Simulation summary

Task: estimate the r2SCAN meta-GGA result for Ge substituting for Bi in Ba2SrNBi [P2/m] (1 in 6).
Answer: lattice constant a 5.278 Å, lattice constant b 5.489 Å, lattice constant c 5.519 Å, mean distance from the doped site to its 12 nearest neighbours 3.780 Å and change in volume per atom -1.072 %

Q: What does GGA-PBEsol give for lithium replacing mercury (Li_{Hg}) in ordered Cd0.5Hg0.25Zn0.25Te [R3m, No. 160] (1 in 4)?
A: The substitution energy is -0.7 eV.

Task: estimate the HSE06 hybrid DFT result for the (11-20) surface of FeIr2Pd [R-3m, No. 166] (5.4 Å film).
Answer: computed band gap 0.0 eV

Task: estimate the optB88-vdW result for neutral antisite germanium on the platinum sublattice (Ge_{Pt}) (site 2 of 2) in ordered BaPt3Sn0.5Ge0.5 [C2/m, No. 12] (30-atom cell, from the pure elements) (remark: doubtful: it includes the strain energy of another functional's geometry).
Answer: defect formation energy 1.0 eV

Q: What does HSE12s give for the (10-11) surface of VMo6 [R-3m, No. 166] (7.5 Å film)?
A: The density of states within about 0.2 eV of the Fermi level is 0.639 states/eV per atom.

Q: What does mBEEF give for the (110) surface of YSc2Cu [Cmcm, No. 63] (4.2 Å film)?
A: The work function is 3.1 eV.

Q: What does r²SCAN+SOC give for boron replacing carbon (B_{C}) (site 2 of 3) in Zr7C3N4 [Cm, No. 8] (1 in 9) (remark: doubtful: it includes the strain energy of another functional's geometry)?
A: The substitution energy is 1.1 eV.

Q: What does GGA-PBEsol give for a neutral aluminum vacancy defect (Vac_{Al}) (site 6 of 6) in Al6P2As3Sb [Pmm2, No. 25] (24-atom cell)?
A: The computed gap between filled and empty levels is 0.000 eV.

Task: estimate the vdW-DF-cx result for I substituting for Se (site 1 of 7) in Pt4SSe7 [P3m1] (1 in 21).
Answer: density of states within about 0.4 eV of the Fermi level 0.286 states/eV per atom

Q: What does r²SCAN+SOC give for a neutral ruthenium vacancy defect (Vac_{Ru}) in Nb3Ru [P4/mmm, No. 123] (32-atom cell, Ru-rich)?
A: The defect formation energy is 3.6 eV.

Q: What does r²SCAN+SOC give for Ca2Pt3AuGe4 [P-4m2, No. 115]?
A: The density of states within about 0.4 eV of the Fermi level is 0.392 states/eV per atom.

Task: estimate the HSE12s result for neutral antisite indium on the ruthenium sublattice (In_{Ru}) (next to 6 In and 3 La) in LaRuIn [P31m, No. 157] (27-atom cell).
Answer: density of states within about 0.4 eV of the Fermi level 0.575 states/eV per atom

Task: estimate the GGA-PBEsol result for the (10-10) surface of La2Zn3Al6 [P-62m, No. 189] (6.7 Å film).
Answer: density of states within about 0.2 eV of the Fermi level 0.706 states/eV per atom

Q: What does TASK give for Ba3Tb2O5Cl2 [I4/mmm, No. 139]?
A: The computed widest gap near the Fermi level is 3.624 eV and the computed gap between filled and empty levels is 1.009 eV.

Task: estimate the HSE06 hybrid DFT result for ZnB2CrO6 [R-3, No. 148].
Answer: density of states within about 0.4 eV of the Fermi level 0.000 states/eV per atom and largest spin moment on one atom 1.857 μB

Task: estimate the PET-OMAD-S (machine-learned potential) result for the (10-10) surface of Sc2Pd4ZnIn [R-3m, No. 166] (3.9 Å film).
Answer: surface energy 1.5 J/m²

Q: What does r2SCAN meta-GGA give for calcium pyroantimonate [Imma, No. 74]?
A: The lattice constant a is 7.314 Å, the lattice constant b is 10.23 Å and the lattice constant c is 7.479 Å.
In the lab, Ca2Sb2O7 (Imma) shows a = 7.304, b = 10.225, c = 7.461 Å (298 K, powder X-ray diffraction, on the paper's own axes).

Q: What does HSE03 give for InGaAl3Sb5 [Cm]?
A: The computed smallest direct gap is 1.262 eV.

Q: What does r2SCAN meta-GGA give for iridium replacing germanium (Ir_{Ge}) in Zr3GeO8 [I-42m, No. 121] (1 in 4)?
A: The lattice constant a is 5.038 Å, the lattice constant c is 10.48 Å, the mean distance from the doped site to its 4 nearest neighbours is 1.947 Å and the change in volume per atom is 0.720 %.

Task: estimate the GGA-PBEsol result for TiZrNiSi3 [Pm, No. 6].
Answer: computed band gap 0.0 eV

Q: What does GGA-PBEsol give for W substituting for Nb (site 1 of 4) in Ta2Nb7 [C2/m] (1 in 28)?
A: The density of states within about 0.4 eV of the Fermi level is 1.339 states/eV per atom.

Task: estimate the r²SCAN+rVV10 result for tin selenide [Cc, No. 9].
Answer: volume 27 Å³ per atom
In the lab, SnSe (Fm-3m) shows a volume of 27.27 Å³/atom (diffraction).

Q: What does HSE06 hybrid DFT give for Pt5Ni7 [C2/m, No. 12] (remark: doubtful: it includes the strain energy of another functional's geometry)?
A: The energy of formation is -0.3 eV per atom.

Task: estimate the GGA-PBEsol result for Hf12Al3Sn [P4/mmm, No. 123].
Answer: density of states within about 0.4 eV of the Fermi level 0.826 states/eV per atom

Task: estimate the DFT-LDA result for Zr3CrO [Cmcm].
Answer: volume 15 Å³ per atom

Q: What does MS0 give for lead replacing copper (Pb_{Cu}) in CuHg2GaTe4 [I-42m, No. 121] (1 in 4)?
A: The computed gap between filled and empty levels is 0.000 eV.

Q: What does HSE06 hybrid DFT give for Ca2Pd6As3 [P-62m, No. 189]?
A: The computed band gap is 0.0 eV.

Q: What does r2SCAN meta-GGA give for Y4InSnC2 [P-6m2, No. 187]?
A: The density of states within about 0.2 eV of the Fermi level is 0.381 states/eV per atom.

Q: What does GGA-PBEsol give for Ba3Sr3Sn2O2 [R-3m]?
A: The shear modulus (Hill average) is 33.21 GPa, the Young's modulus (Hill average) is 79.87 GPa, the elastic constant C11 is 89.78 GPa, the elastic constant C12 is 22.33 GPa, the elastic constant C13 is 22.12 GPa and the elastic constant C33 is 90.20 GPa.

Q: What does DFT-LDA give for the (001) surface of Ir2Rh [Immm] (16.2 Å film) (remark: doubtful: it includes the strain energy of another functional's geometry)?
A: The surface energy is 4.0 J/m².

Q: What does PBEsol+DMFT give for lead replacing rhodium (Pb_{Rh}) in RhFeNi2O6 [R3, No. 146] (1 in 4)?
A: The largest lasting moment of a d shell in the paramagnet is 4.565 μB and the largest instantaneous moment of a d shell is 4.618 μB.

Task: estimate the r2SCAN meta-GGA result for CoNiRu2Cu3 [Imm2, No. 44].
Answer: volume 12 Å³ per atom